First-principles data

According to hybrid DFT (HSE06), Cs3HIF [P21/m] has a calculated minimum direct band gap of 4.19 eV, a calculated energy gap including spin-orbit interaction of 4.10 eV and a calculated SOC-corrected minimum direct gap of 4.18 eV.

At the hybrid DFT (HSE06) level, NpBa2LiO6 [C2/m] shows a calculated minimum direct band gap of 2.96 eV, a calculated energy gap including spin-orbit interaction of 2.61 eV and a calculated SOC-corrected minimum direct gap of 2.61 eV.

At the hybrid DFT (HSE06) level, Cr2CoSe3S [Cm] shows a calculated minimum direct band gap of 1.57 eV.

At the hybrid DFT (HSE06) level, C10H19NO6 [P1] shows a calculated minimum direct band gap of 6.79 eV and a calculated energy gap including spin-orbit interaction of 6.71 eV.

According to hybrid DFT (HSE06), AuCuCsBr6 [P1] has a calculated minimum direct band gap of 2.00 eV and a calculated energy gap including spin-orbit interaction of 1.85 eV.

According to hybrid DFT (HSE06), K2LiMoCl6 [R-3m] has a calculated minimum direct band gap of 3.56 eV.

At the hybrid DFT (HSE06) level, RhSc2Na2O6 [C2/m] shows a calculated minimum direct band gap of 1.96 eV.

At the hybrid DFT (HSE06) level, Co8MnS8 [Fm-3m] shows a calculated minimum direct band gap of 0.87 eV.

At the hybrid DFT (HSE06) level, CuSbSe2 [Cm] shows a calculated minimum direct band gap of 0.94 eV, a calculated energy gap including spin-orbit interaction of 0.06 eV and a calculated SOC-corrected minimum direct gap of 0.87 eV. When CuSbSe2 (Pnma) is measured, the optical gap is 1.04 eV (taken as an indirect gap, at an unstated temperature, by diffuse reflectance, on a powder).

At the hybrid DFT (HSE06) level, VScO3 [Pnma] shows a calculated minimum direct band gap of 2.75 eV.

According to hybrid DFT (HSE06), Ag2Cd3P10 [R3m] has a calculated minimum direct band gap of 1.69 eV and a calculated energy gap including spin-orbit interaction of 1.51 eV.

According to hybrid DFT (HSE06), IrNiKF6 [Imma] has a calculated minimum direct band gap of 3.99 eV and a calculated energy gap including spin-orbit interaction of 3.78 eV.

At the hybrid DFT (HSE06) level, LiCm2HO3 [Immm] shows a calculated minimum direct band gap of 4.07 eV and a calculated energy gap including spin-orbit interaction of 3.00 eV.

According to hybrid DFT (HSE06), USrBa2O6 [P21/c] has a calculated minimum direct band gap of 4.20 eV, a calculated energy gap including spin-orbit interaction of 3.82 eV and a calculated SOC-corrected minimum direct gap of 3.84 eV.

According to DFT (r2SCAN), GdBiF6 [Amm2] has a calculated minimum direct band gap of 5.39 eV and a calculated energy gap including spin-orbit interaction of 4.54 eV.

At the hybrid DFT (HSE06) level, AlOsFeNb [F-43m] shows a calculated minimum direct band gap of 0.93 eV, a calculated energy gap including spin-orbit interaction of 0.85 eV and a calculated SOC-corrected minimum direct gap of 0.85 eV.

At the hybrid DFT (HSE06) level, rock salt MgO shows a calculated minimum direct band gap of 6.54 eV and a calculated energy gap including spin-orbit interaction of 6.53 eV. In the lab, it shows a band gap of 7.8 eV (magnesia) and a band gap of 7.83 eV (rock salt).

According to hybrid DFT (HSE06), AsP3 [Pm] has a calculated minimum direct band gap of 0.78 eV and a calculated energy gap including spin-orbit interaction of 0.55 eV.

According to hybrid DFT (HSE06), HfZrGe2O8 [I-4m2] has a calculated minimum direct band gap of 6.29 eV, a calculated energy gap including spin-orbit interaction of 6.29 eV and a calculated SOC-corrected minimum direct gap of 6.29 eV.

According to r2SCAN+rVV10, C12H7FeNO3S3 [P21] has a calculated minimum direct band gap of 1.08 eV.

At the hybrid DFT (HSE06) level, C7H13CoN6 [P21/m] shows a calculated minimum direct band gap of 6.03 eV and a calculated energy gap including spin-orbit interaction of 6.02 eV.

At the GW (G0W0@r2SCAN) level, Mg4P6N12S [I-43m] shows a calculated minimum direct band gap of 7.24 eV, a quasiparticle residue at the top of the valence band of 0.80 and a spectral weight of the quasiparticle peak at the CBM of 0.84.

At the DFT (r2SCAN) level, ULi2NaS4 [I-4m2] shows a calculated minimum direct band gap of 1.14 eV and a calculated energy gap including spin-orbit interaction of 0.78 eV.

According to hybrid DFT (HSE06), Ac3YP2N6 [P-3m1] has a calculated minimum direct band gap of 2.26 eV, a calculated energy gap including spin-orbit interaction of 2.01 eV and a calculated SOC-corrected minimum direct gap of 2.26 eV.